Calculated properties

Calculations on cubic dinickel orthosilicate (Ni2SiO4) in Fd-3m with RS-DDH yield a theoretical largest gap near EF of 4.213 eV, a theoretical E_gap (HOMO-LUMO) of 4.213 eV and a highest spin magnetic moment among all atomic sites of 1.692 μ_B. Experimentally, Ni2SiO4 (Pnma) has an ordered moment of 2.08 μB (for Ni, 2 K, neutron powder diffraction).
With rVV10, we obtain for Mo2S3Te in P2/m a bulk modulus B of 51 GPa.
With BLYP+SOC, we obtain for Mn2CoAl in F-43m a theoretical E_gap (HOMO-LUMO) of 0.000 eV.
Calculations on La5Pt2 in C2/c with SG4 yield a density of states within about 0.4 eV of the Fermi energy of 1.210 states/eV per atom.
Calculations on orthorhombic lanthanum yttrium bismuth antimonide (La2Y2BiSb) in Imma with r2SCAN yield a transverse sound velocity vt of the polycrystalline aggregate of 2.229 km/s and a Debye temperature from elastic constants of 231.9 K.
Calculations on Ga on the Cu site in orthorhombic dicalcium cuprate (Ca2CuO3) in Immm (1 out of 5) with rev-vdW-DF2 yield a density of states within about 0.4 eV of the Fermi energy of 0.154 states/eV per atom.
With vdW-DF2, we obtain for a nanosheet of rhombohedral La2SeF2Cl2 in R-3m (1 monolayer) a formation energy of -3.31 eV/atom.
Calculations on RhAl3 in Pnma with PBEsol yield a volume per atom of 15.6 Å³/atom.